Computed values

Within PBEsol, the (1 1 0) surface plane of BN (F-43m) (5.1 Å film) is found to have a theoretical direct band gap of 3.275 eV. Measurements on BN (hexagonal layered, P63/mmc) find a smallest direct gap of 6.36 eV (film, 300 K, photocurrent excitation spectroscopy).

Within HSE06, chalcopyrite CuInS2 is found to have a theoretical direct band gap of 1.220 eV. Experiment gives CuInS2 (I-42d) a band gap of 1.55 eV (chalcopyrite).

The (11-20) surface plane of wurtzite GaP (5.8 Å film) was studied in PBEsol+D3(BJ), where its theoretical direct band gap equals 1.494 eV. In the lab, GaP (wurtzite, P63mc) shows a band gap of 2.13 eV (nanostructure, 4 K).

Within r2SCAN, the (11-20) surface of Hg4ZnSeTe4 (R3m) (4.5 Å film) is found to have a theoretical direct band gap of 1.673 eV.

Within r2SCAN+rVV10, an isolated sheet of ordered Mg0.5Zn0.5I2 (P2/m) (1 layer) is found to have a theoretical direct band gap of 2.783 eV.

Within HSE06, the (10-10) surface plane of SnPb2SeTe2 (P-3m1) (7.7 Å film) is found to have a theoretical direct band gap of 1.116 eV.

The (0 1 0) surface plane of Mg2CdO3 (Immm) (8.9 Å film) was studied in PBE, where its theoretical direct band gap equals 1.893 eV.

The (11-20) surface plane of ZnSiN2 (R3m) (9.3 Å film) was studied in PBE+D3, where its theoretical direct band gap equals 1.129 eV.

Within PBEsol+D3(BJ), the (10-10) surface of wurtzite CdSe (P63mc) (14.9 Å film) is found to have a theoretical direct band gap of 1.013 eV. As measured, bulk CdSe (P63mc) has a band gap of 1.7 eV (bulk).

Within HSE06, the (1 1 0) surface plane of AlN (F-43m) (7.7 Å film) is found to have a theoretical direct band gap of 3.922 eV. Measurements on AlN (F-43m) find a smallest direct gap of 5.93 eV (film, spectroscopic ellipsometry).

Within rev-vdW-DF2, the (1 1 0) surface plane of zincblende Sn0.5Ge0.5 (11.0 Å film, hydrogen-capped) is found to have a theoretical direct band gap of 0.241 eV.

Within HSE06@PBE, a sheet of epsilon-InSe (P-6m2) (2 layers) is found to have a theoretical direct band gap of 1.680 eV. Experiment gives InSe (P-6m2) an optical gap of 1.9 eV (film, 2 layers, 300 K, photoluminescence).